Simulation summary

Sr3SiCl2 (#71), (100) surface plane, 12.2 Å film by TM => calculated smallest direct gap 0.174 eV
LiAuS2 (C2/m), (100) surface, 13.4 Å film by PBEsol => calculated smallest direct gap 0.978 eV
MgLaNO (#29) by HSE06 => calculated smallest direct gap 2.573 eV
In5N2P2Sb (I-4m2), (100) surface, 3.9 Å film by HSE06 (remark: doubtful: the gap is so narrow that the bands may be crossed or inverted) => calculated smallest direct gap 0.179 eV
LaInOSe2 (P4/nmm), (100) surface, 6.1 Å film by HSE06 => calculated smallest direct gap 1.713 eV
Fr3As (#194), (0001) surface plane, 5.7 Å film by HSE06 => calculated smallest direct gap 0.558 eV
Fr2TaOCl5 (#107), (100) surface plane, 14.2 Å film by HISS => calculated smallest direct gap 4.784 eV
MgCd4Se2Te3 (#8) by HSE06 => calculated smallest direct gap 1.599 eV
RaPbTeO6 (#149) by GAM => calculated smallest direct gap 1.956 eV
SrHOI (#186) by HISS => calculated smallest direct gap 5.016 eV
Ba2CdP2 (#36), (100) surface plane, 4.4 Å film by HSE06 => calculated smallest direct gap 1.520 eV
ilmenite-type MgGeO3 (R-3), (10-11) surface, 4.1 Å film by r2SCAN => calculated smallest direct gap 3.751 eV [experiment: bulk MgGeO3 (Pbca): optical gap = 5.68 eV (polycrystal, 295 K, diffuse reflectance)]